{"compound": "B2 CoAl", "space_group": "Pm-3m", "method": "vdW-DF-cx", "theoretical band gap Eg [eV]": 0.0, "experimental value": "band gap = 0 eV (metallic, no gap)"}
{"compound": "Li3Sb", "space_group": "Fm-3m", "system": "+1% uniaxial strain along [111]", "method": "revTPSS", "volume per atom [Å3/atom]": 17, "experimental value": "unstrained Li3Sb (Fm-3m): volume = 17.64 Å³/atom (diffraction)"}
{"compound": "CaMg2P2", "space_group": "P-3m1", "method": "HSE06@PBE", "theoretical lowest direct band-gap energy E_dir [eV]": 3.260}
{"compound": "InP", "system": "at 1.5 gigapascals", "method": "PW91", "direction-averaged hole mass mh (harmonic mean) [m_0]": 0.132, "experimental value": "InP (F-43m) at ambient pressure: hole mass = 0.6 m_e (300 K)"}
{"compound": "Li3Ga2", "space_group": "R-3m", "system": "applied [0001]–[11-20] shear of +5.4%", "method": "PBEsol", "room-temperature resistivity [micro-ohm cm]": 12}
{"compound": "K2PtCl6-type Rb2TiCl6", "method": "GW (G₀W₀@PBE)", "theoretical band gap Eg [eV]": 4.8}
{"compound": "ScAl2N3", "space_group": "I-4m2", "method": "PBE", "electron effective mass m* [m_0]": 0.47}
{"compound": "ordered PbTe0.75Se0.25", "space_group": "Pm-3m", "method": "GFN1-xTB (tight binding)", "Voigt–Reuss–Hill shear modulus [GPa]": 47.80, "Hill-averaged Young's modulus [GPa]": 122.9, "Hill-averaged Poisson ratio": 0.285, "longitudinal sound speed in the polycrystalline material [km s⁻¹]": 4.165, "polycrystalline transverse sound velocity [km s⁻¹]": 2.282, "ΘD (elastic) [K]": 246.1}